Computed values

[DFT (r2SCAN)] D03 Fe3Si, [111] axis strained uniaxially by -3%: density of states within about 0.2 eV of the Fermi level = 0.703 states/eV per atom, mean Fermi velocity = 4.035 10⁵ m/s, spin polarisation near the Fermi level = -38.37 %, largest spin moment on one atom = 2.646 μB; vs experiment: unstrained Fe3Si (Fm-3m): ordered moment 2.4 μB (for Fe)
[HLE17] tetragonal InPt2Y2 (P4/mbm, No. 127), biaxially strained by +3% in the (001) plane (remark: doubtful): density of states within about 0.2 eV of the Fermi level = 0.551 states/eV per atom
[hybrid DFT (HSE06)] trigonal Se6TaTiZr (P3m1, No. 156), (0001) plane strained biaxially by +3%, remaining dimensions unchanged: density of states within about 0.2 eV of the Fermi level = 0.328 states/eV per atom
[DFT-LDA] orthorhombic Co3Fe2NiPt2 (Pmm2, No. 25): density of states within about 0.2 eV of the Fermi level = 1.042 states/eV per atom, spin polarisation near the Fermi level = -64.48 %, largest spin moment on one atom = 2.774 μB
[DFT (r2SCAN)] PdCuPTe2 (Cmc21): density of states within about 0.2 eV of the Fermi level = 0.325 states/eV per atom
[DFT (PBEsol)] tetragonal Ge2TaV2 (P4/mbm, No. 127), +2% uniaxial deformation along [100], cell otherwise fixed: density of states within about 0.2 eV of the Fermi level = 0.837 states/eV per atom, energy relative to the unstrained cell = 2.355 meV/atom, uniaxial stress, positive in tension = 3.937 GPa
[r2SCAN+SOC] NbVInC (P-3m1): density of states within about 0.2 eV of the Fermi level = 0.594 states/eV per atom
[r2SCAN+D3(BJ)] sudovikovite (PtSe2), +1.12% shear deformation between [1-100] and [11-20]: density of states within about 0.2 eV of the Fermi level = 0.159 states/eV per atom, mean Fermi velocity = 3.388 10⁵ m/s, energy relative to the unstrained cell = 0.516 meV/atom, shear stress = 0.705 GPa
[DFT (PBEsol)] tetragonal BPd (I4_1/amd, No. 141), lattice fixed to that of CoB: density of states within about 0.2 eV of the Fermi level = 0.384 states/eV per atom, shear modulus (Hill average) = 194.3 GPa, Young's modulus (Hill average) = 540.1 GPa, elastic constant C11 = 937.0 GPa, elastic constant C12 = 727.4 GPa, elastic constant C13 = 717.3 GPa
[DFT (r2SCAN)] hexagonal AsC2Mn4Ni (P-6m2, No. 187), biaxially strained by +1.6% in the (11-20) plane: density of states within about 0.2 eV of the Fermi level = 0.556 states/eV per atom, spin polarisation near the Fermi level = -32.84 %, largest spin moment on one atom = 2.948 μB
[SCAN] orthorhombic Nb3Ta3W2 (Imm2, No. 44), 4 GPa: density of states within about 0.2 eV of the Fermi level = 1.022 states/eV per atom
[hybrid DFT (HSE06)] tetragonal InSb2Zn2 (I4/mmm, No. 139): density of states within about 0.2 eV of the Fermi level = 0.270 states/eV per atom
[rMS-RPBEl] tetragonal As2NiSrTa (I-4m2, No. 119): density of states within about 0.2 eV of the Fermi level = 0.779 states/eV per atom
[SCAN] tetragonal Pt3W2 (I4/mmm, No. 139), lattice fixed to that of V2Pt3: density of states within about 0.2 eV of the Fermi level = 0.715 states/eV per atom
[BEEF-vdW] CrFe2Ru (P4mm) (remark: not the ground state): density of states within about 0.2 eV of the Fermi level = 1.155 states/eV per atom, mean Fermi velocity = 2.233 10⁵ m/s, spin polarisation near the Fermi level = -3.71 %, largest spin moment on one atom = 2.567 μB
[DFT (PBEsol)] tetragonal CuIr3La2Tl4 (P-4m2, No. 115): density of states within about 0.2 eV of the Fermi level = 0.429 states/eV per atom